Within DFT (r2SCAN), rhombohedral ZnPtO3 [R3c] (temperature: 300) is found to have a phonon thermal conductivity along the c axis at room temperature from r2SCAN Boltzmann transport calculations of 18.65 W m-1 K-1. rhombohedral Ge5Te4I [R-3m] was studied in r²SCAN+rVV10, where its heat of formation equals 0.04 eV atom⁻¹. trigonal AlWSiON3 [P3m1] was studied in DFT (r2SCAN), where its mean atomic volume equals 10.8 A^3/atom. monoclinic CaAlTiN3 [Cc] (temperature: 300) was studied in hybrid DFT (HSE06), where its κ_L,c (300 K, BTE, HSE06) equals 18.10 W m-1 K-1. monoclinic InSbS3 [P21/m] was studied in r²SCAN+rVV10, where its calculated band-gap energy equals 1.69 eV. Within r²SCAN+rVV10, YNbO3 [P21] (no spin) is found to have a calculated band-gap energy of 1.61 eV. orthorhombic CsInI2 [Pnma] was studied in r²SCAN+rVV10, where its volumetric mass density equals 4.50 g/cm^3, its E_compound − E_competing phases equals 8 meV/atom and its cohesive energy E_c equals 2.74 eV atom⁻¹. Within r²SCAN, Reuss's bound at 300 K, L12 Fe3Ga is found to have a B_R (300 K, r2SCAN) of 155.9 GPa. tetragonal Ba2Se3 [I41md] was studied in r²SCAN+rVV10, where its magnetic moment per atom equals 0.00 μB per atom. Within r²SCAN+rVV10, Be3TeSe2 [P31] is found to have a heat of formation of -0.75 eV atom⁻¹. Y2CrO5 [Pnma] was studied in DFT (r2SCAN), where its magnetic moment per atom equals 0.00 μB per atom. Within derived from HSE06 and from r²SCAN's bands fitted to HSE06's (with spin-orbit coupling), rhombohedral CdInGaSnO6 [R3] (temperature: 300, bands: hse06, carriers: electrons, doping: 19) is found to have a calculated electronic band gap E_g with SOC included of 2.89 eV. cubic LaPt4Ag [F-43m] was studied in DFT (r2SCAN), where its mean atomic volume equals 18.6 A^3/atom. tetragonal MgNiO2 [P4/mmm] (temperature: 300) was studied in Boltzmann equation in PET-OMat, on a structure that the potential relaxed and DFT didn't, where its Tr(κ_L)/3 at room temperature (BTE, ML interatomic potential) equals 31.91 W m-1 K-1, its MLIP-BTE lattice thermal conductivity κ_L in the best-conducting direction at room temperature equals 32.88 W m-1 K-1, its LTC in the most thermally resistive direction at room temperature from the phonon Boltzmann equation with MLIP force constants equals 29.97 W m-1 K-1, its lattice thermal conductivity anisotropy ratio κ_max/κ_min at room temperature (BTE, machine-learned potential) equals 1.10, its directionally averaged lattice thermal conductivity κ_L of the isotopically pure crystal at room temperature from the phonon BTE with an ML potential equals 33.14 W m-1 K-1 and its phonon ⟨Γ/ω⟩ at room temperature (MLIP, BTE) equals 1.56 %. Within DFT (r2SCAN), the (310) surface of Cs4Rb4Po [I4/m] (remark: perhaps lowered by a distortion) is found to have a surface energy σ of 0.08 J m-2. Tl2Pd3PtTe6 [P-3m1] was studied in r²SCAN+rVV10, where its modulus of rigidity (G) equals 19 GPa and its Young's modulus of elasticity equals 49 GPa. Within r²SCAN+U, monoclinic NiGeO3 [C2/m] is found to have a largest local moment of 1.71 μ_B, a μ_0M_s of 0.00 T and a magnetic energy difference ΔE = E_other − E_FM (lowest-energy other order) of -5 meV per magnetic atom. monoclinic NaBaMgGeN3 [C2/m] was studied in DFT (r2SCAN), where its mean atomic volume equals 14.7 A^3/atom. the cubic La7Te8 (100) surface [Fm-3m] was studied in r²SCAN+rVV10, where its surface energy σ equals 0.56 J m-2. Within evGW0 from r²SCAN, Cs5InPb8 [R-3m] is found to have an evGW0 direct band gap of 0.92 eV. Within DFT (r2SCAN), NaLuF4 [P4/nbm] is found to have a modulus of rigidity (G) of 31 GPa and a Young's modulus of elasticity of 81 GPa. zincblende ZnPo was studied in hybrid DFT (HSE06), where its calculated smallest direct gap equals 0.54 eV. Within hybrid DFT (HSE06), orthorhombic ZrOS [Pnma] is found to have a calculated smallest direct gap of 2.76 eV, a volumetric mass density of 5.27 g/cm^3 and an E_compound − E_competing phases of 131 meV/atom. Measurements on ZrOS (phase not stated) find a density of 4.87 g/cm³. Within DFT (r2SCAN), the hexagonal Mg2In (10-11) surface [P-62m] is found to have a surface energy σ of 0.61 J m-2. Within DFT (r2SCAN), tetragonal Li5AgIn4Al2Te12 [I-4] is found to have a mean atomic volume of 32.4 A^3/atom. Within an optimally tuned hybrid (PBE-based, with a spin-orbit correction), V2Mo2O11 [P1] is found to have a calculated band gap indirectness (E_dir − E_g) from the optimally tuned hybrid of 0.37 eV. wurtzite-derived CdGeN2 was studied in r²SCANh, where its static dielectric constant ε_0 equals 10.8. quadruple perovskite SrCu3Sn4O12 was studied in r²SCAN+U, where its bulk modulus equals 199 GPa. monoclinic ordered Mg0.25Zn0.75Sb [P21] was studied in r²SCAN+rVV10, where its bulk modulus equals 53 GPa. Within HSE06 with spin-orbit coupling where it matters, at 300 K, beta-As2Te3 [R-3m] is found to have a density of states effective mass for electrons m_de with the HSE06 hybrid functional of 0.37 mₑ. zircon-type ScVO4 [I41/amd] was studied in r²SCAN+U, where its calculated band-gap energy equals 3.05 eV. Experimentally, ScVO4 (I41/amd) has an optical gap of 3.49 eV (77 K, lowest band of the luminescence excitation spectrum). the hexagonal InTe (11-21) surface [P63/mmc] was studied in r²SCAN+rVV10, where its surface energy σ equals 0.48 J m-2.